{"formula": "hexagonal ZnRbP", "sg": "P63/mmc, No. 194", "xc": "PBEsol", "elastic modulus C13 [GPa]": 10.74, "elastic modulus C33 [GPa]": 57.65, "elastic modulus C44 [GPa]": 17.36, "polycrystalline Poisson's ratio ν (Hill average)": 0.219, "longitudinal wave velocity of the polycrystalline aggregate [km/s]": 4.421, "shear sound speed (polycrystalline) [km/s]": 2.650}
{"formula": "Ca2AuN", "sg": "R3m", "xc": "WC", "effective mass of electrons [m0]": 0.18}
{"formula": "tetragonal AuRh2Co", "sg": "I-4m2, No. 119", "xc": "HSE06", "shear sound speed (polycrystalline) [km/s]": 2.027, "θD from elastic constants [K]": 277.4}
{"formula": "orthorhombic ordered AlP0.5Sb0.5", "sg": "Pmc21, No. 26", "xc": "r2SCAN", "frequency of the lowest Γ-point optical mode (negative values denote imaginary frequencies) [cm⁻¹]": 58.49, "Tr(κL)/3 at 300 K [W/(m·K)]": 32.23, "average κL at 300 K (isotopically pure) [W/(m·K)]": 32.76}
{"formula": "TaNi6Sn", "sg": "P4/mmm", "case": "-1% biaxial strain in the (110) plane", "xc": "PET-OMat-S (machine-learned potential)", "E_strain [meV per atom]": 2.615, "average in-plane normal stress (+ tensile, − compressive) [GPa]": -3.335}
{"formula": "cubic AgY2Ga", "sg": "Fm-3m, No. 225", "xc": "PET-OMAD-S (machine-learned potential)", "bulk modulus [GPa]": 67}
{"formula": "hexagonal CsBC", "sg": "P63/mmc, No. 194", "xc": "LDA", "R at 589 nm [%]": 30.45, "Im(ñ) at 589 nm": 1.139, "Im(ñ) at 193 nm": 0.841}
{"formula": "cubic Mn3Si (trimanganese silicide)", "sg": "Fm-3m, No. 225", "case": "-1.2% [001] uniaxial strain", "xc": "PBEsol", "remark": "doubtful", "average volume per atom [Å3/atom]": 11, "experiment": "unstrained Mn3Si (Fm-3m): volume = 11.71 Å³/atom (diffraction)"}
{"formula": "NaCl-type mercuric selenide", "xc": "PET-OMat-S (machine-learned potential)", "largest normal-mode wavenumber at the simulation cell's Brillouin-zone center [cm⁻¹]": 136.4}
{"formula": "rhombohedral TlCsI2", "sg": "R3m, No. 160", "xc": "r2SCAN", "ρ_calc [g/cm^3]": 4.839, "average nearest-neighbour interatomic distance [angstrom]": 3.635, "a-axis length [angstrom]": 5.130, "lattice constant c [angstrom]": 26.70, "average Cs-site bond length (6 nearest neighbors) [angstrom]": 3.850}
{"formula": "trigonal ordered Hf0.5Zr0.5SeTe", "sg": "P-3m1, No. 164", "case": "(0001) biaxial strain, ε = +0.5%", "xc": "HSE12", "density of states within about 0.2 eV of the Fermi energy [states/eV per atom]": 0.131}
{"formula": "Ba2SnS4", "sg": "Ama2", "xc": "PBEsol", "total (electronic + ionic) dielectric constant": 11}